Calculated properties

1. BeCN₂ [No. 119]: r²SCAN+rVV10 theoretical smallest direct gap 4.52 eV
2. BaSrPdO₃ [No. 44]: HSE06 theoretical smallest direct gap 2.29 eV
3. As₂SeS₂ [No. 31]: HSE06 theoretical smallest direct gap 1.77 eV
4. SrMg₂Mo₃O₁₂ [No. 167]: r²SCAN+U theoretical smallest direct gap 4.62 eV
5. NdN [No. 225]: HSE06 (remark: 4f levels left out) theoretical smallest direct gap 0.66 eV
6. Cu₃AlS₃ [No. 162]: HSE06 theoretical smallest direct gap 1.41 eV, density ρ 4.73 g/cc, ΔE vs. competing phases 185 meV atom⁻¹
7. Ta4O7Cl5 [Cmmm]: HSE06 theoretical smallest direct gap 1.85 eV
8. BaSe3 [P-421m]: HSE06 theoretical smallest direct gap 1.99 eV [observed: smallest direct gap 1.7 eV (powder, optical absorption edge)]
9. α-AgSbS2 [C2/c]: HSE06 theoretical smallest direct gap 2.15 eV [observed: band gap 1.7 eV (miargyrite)]
10. KLuP₂S₆ [No. 43]: HSE06 theoretical smallest direct gap 4.14 eV
11. Bi3AlTeCl4 [R-3m]: HSE06 theoretical smallest direct gap 1.79 eV
12. LiTiO2 [I41/amd]: HSE06 theoretical smallest direct gap 0.96 eV
13. B2 RbBr: HSE06 theoretical smallest direct gap 5.57 eV [observed: RbBr (Fm-3m): band gap 7.2 eV]
14. PdSeS [No. 29]: HSE06 theoretical smallest direct gap 1.21 eV [observed: PdSeS (alloy, Pbca): band gap 0.65 eV]
15. Zn₂AlSi₂N₅ [No. 20]: PBE theoretical smallest direct gap 3.30 eV
16. HfNF [No. 129]: HSE06 theoretical smallest direct gap 3.68 eV